{"formula": "LaKSiS4", "sg": "P21/m, monoclinic", "case": "-1.5% uniaxial strain along [100], other dimensions held", "xc": "GGA-PBEsol", "remark": "doubtful", "hole eff. mass (directional harmonic avg.) [m0]": 0.619}
{"formula": "Mo2ZrN3", "sg": "P6322, hexagonal", "xc": "DFT-LDA", "heat of formation [eV atom⁻¹]": -1.17}
{"formula": "Hf4PtSi3", "sg": "Pm", "xc": "GGA-PBE", "a-axis lattice constant [angstrom]": 5.314, "unit cell dimension b [angstrom]": 3.811, "c [angstrom]": 7.083, "D_calc [g/cm³]": 11.50, "average nearest-neighbour interatomic distance [angstrom]": 2.607, "conventional unit-cell parameter β [deg]": 90.25}
{"formula": "MoWN2", "sg": "P-3m1, trigonal", "xc": "PW91", "DOS within ~0.2 eV of EF [states/eV per atom]": 0.451, "mean Fermi velocity ⟨vF⟩ [10⁵ m/s]": 7.178}
{"formula": "SnGeS2", "sg": "R-3m", "xc": "HSE", "remark": "doubtful: the step to a band edge, which was taken from another method's bands, may not hold here", "calculated band gap [eV]": 0.00}
{"formula": "TiHfN2", "sg": "P4/mmm, tetragonal", "case": "-1.5% biaxial strain in the (001) plane", "xc": "GGA-PBEsol", "remark": "without LO-TO splitting", "ω_max(Γ) [cm^-1]": 619}
{"formula": "GaBN2", "sg": "P-4m2", "xc": "DFT-LDA", "electron effective mass m* [m0]": 0.48}
{"formula": "H4CoO2Cl2", "sg": "Immm, orthorhombic", "experiment": "H4CoO2Cl2 (C2/m): volume 12.24 Å³/atom (298 K, diffraction)", "xc": "r²SCAN", "remark": "doubtful: the cell's symmetry or starting geometry may have kept it from a lower structure", "cell volume per atom [Å^3/atom]": 13.2}
{"formula": "Bi2LiKO6", "sg": "R3, rhombohedral", "xc": "HSE06@PBE", "calculated minimum direct band gap [eV]": 0.992}
{"formula": "GaIn3TeSe3", "sg": "P3m1, trigonal", "case": "+1.2% biaxial strain in the (0001) plane", "xc": "PET-OMat-S+D3(BJ) (machine-learned potential)", "strain energy Es [meV per atom]": 2.027, "mean in-plane stress σ∥ (positive = tensile) [GPa]": 0.904}
{"formula": "hafnium chloronitride", "sg": "R-3m, rhombohedral", "case": "+1.5% biaxial strain in the (0001) plane, other dimensions held", "xc": "PBE+D3(BJ)", "average nearest-neighbour interatomic distance [angstrom]": 2.337, "smallest first-neighbour distance of chlorine [angstrom]": 2.747, "maximum first-shell Cl–neighbour separation r_max [angstrom]": 3.042}
{"formula": "hexagonal close-packed platinum", "experiment": "Pt (native platinum, Fm-3m): density 21.5 g/cm³", "xc": "GGA-PBE", "D_calc [g/cm³]": 20.66, "average nearest-neighbour interatomic distance [angstrom]": 2.758, "a-axis lattice constant [angstrom]": 2.758, "c [angstrom]": 4.762, "⟨d⟩ from the Pt site to its 12 NNs [angstrom]": 2.811}
{"formula": "Cu2SSe", "sg": "P3m1", "case": "-1.5% uniaxial strain along [11-20], other dimensions held", "xc": "rev-vdW-DF2", "average nearest-neighbour interatomic distance [angstrom]": 2.281, "smallest first-neighbour distance of selenium [angstrom]": 2.273, "maximum first-shell Se–neighbour separation r_max [angstrom]": 2.407}
{"formula": "VNbCSi", "sg": "R3m", "xc": "SevenNet-l3i5 (machine-learned potential)", "cell volume per atom [Å^3/atom]": 12.8}
{"formula": "LuRh2InBi", "sg": "I4mm", "xc": "GGA-PBEsol", "cell volume per atom [Å^3/atom]": 22.5}
{"formula": "plumbous sulfate", "sg": "Pmn21, orthorhombic", "xc": "GGA-PBE", "remark": "doubtful", "hole eff. mass (directional harmonic avg.) [m0]": 0.819}
{"formula": "GeSi5C6", "sg": "P31m, trigonal", "case": "-0.5% biaxial strain in the (10-10) plane", "xc": "DFT-LDA", "hole eff. mass (directional harmonic avg.) [m0]": 0.720, "strain energy Es [meV per atom]": 0.921, "mean in-plane stress σ∥ (positive = tensile) [GPa]": -2.884}
{"formula": "La3Si2N3O4", "sg": "I-4m2", "xc": "r²SCAN", "electron effective mass m* [m0]": 0.51}
{"formula": "TaSbO5", "sg": "I4mm, tetragonal", "case": "at 2.5 GPa", "xc": "HSE06@PBE", "calculated minimum direct band gap [eV]": 3.749}
{"formula": "RhCo", "sg": "R-3m", "case": "at 4.5 GPa", "xc": "GGA-PBEsol", "cell volume per atom [Å^3/atom]": 12.1}
{"formula": "MoReS2Te2", "sg": "P3m1, trigonal", "case": "-0.8% biaxial strain in the (0001) plane", "xc": "PBE+D3(BJ)", "DOS within ~0.2 eV of EF [states/eV per atom]": 0.414, "strain energy Es [meV per atom]": 1.584, "mean in-plane stress σ∥ (positive = tensile) [GPa]": -1.488}
{"formula": "Al3Ga3N5Sb", "sg": "P3m1, trigonal", "xc": "GGA-PBE", "cell volume per atom [Å^3/atom]": 13.8}
{"formula": "Cu2CsBr3", "sg": "Cmcm, orthorhombic", "case": "at 2 GPa", "experiment": "Cu2CsBr3 (Cmcm) at ambient pressure: optical gap 3.89 eV (powder, photoluminescence excitation peak at room temperature)", "xc": "HSEsol", "calculated band gap [eV]": 3.06}
{"formula": "Y2GeMoS8", "sg": "I-4m2, tetragonal", "case": "-3% biaxial strain in the (001) plane", "xc": "PET-OMat-S (machine-learned potential)", "cell volume per atom [Å^3/atom]": 24.2}
{"formula": "NiPtFe", "sg": "P3m1, trigonal", "xc": "SevenNet-l3i5 (machine-learned potential)", "cell volume per atom [Å^3/atom]": 12.6}
{"formula": "MgLaAlO4", "sg": "I4mm", "xc": "TPSS", "remark": "doubtful: it includes the strain energy of another functional's geometry", "heat of formation [eV atom⁻¹]": -2.53}
{"formula": "MoWTe4", "sg": "P-6m2, hexagonal", "xc": "r2SCAN+D3(BJ)-ATM", "heat of formation [eV atom⁻¹]": -0.20}
{"formula": "Zn5MgO6", "sg": "P3m1, trigonal", "case": "-1.5% uniaxial strain along [1-100]", "xc": "rigid-ion Morse (force field)", "cell volume per atom [Å^3/atom]": 11.7}
{"formula": "Be2RbBO3F2", "sg": "R32, rhombohedral", "case": "on the lattice of CsBe2BO3F2", "experiment": "unstrained Be2RbBO3F2 (R32): optical gap 8.18 eV (UV absorption edge)", "xc": "HSE06@PBE", "calculated minimum direct band gap [eV]": 7.186}
{"formula": "HfWN", "sg": "P31m", "case": "+2.4% biaxial strain in the (11-20) plane, other dimensions held", "xc": "r²SCAN", "remark": "doubtful", "strain energy Es [meV per atom]": 29.72}
{"formula": "Ba2TiPbO6", "sg": "Amm2", "xc": "GGA-PBEsol", "cell volume per atom [Å^3/atom]": 14.5}
{"formula": "SbVO4", "sg": "P-6m2, hexagonal", "experiment": "SbVO4 (P42/mnm): density 5980 kg/m³", "xc": "PBE+D3(BJ)", "D_calc [g/cm³]": 5.478, "average nearest-neighbour interatomic distance [angstrom]": 2.074, "a-axis lattice constant [angstrom]": 2.954, "c [angstrom]": 9.498, "⟨d⟩ from the O site to its 3 NNs [angstrom]": 2.074}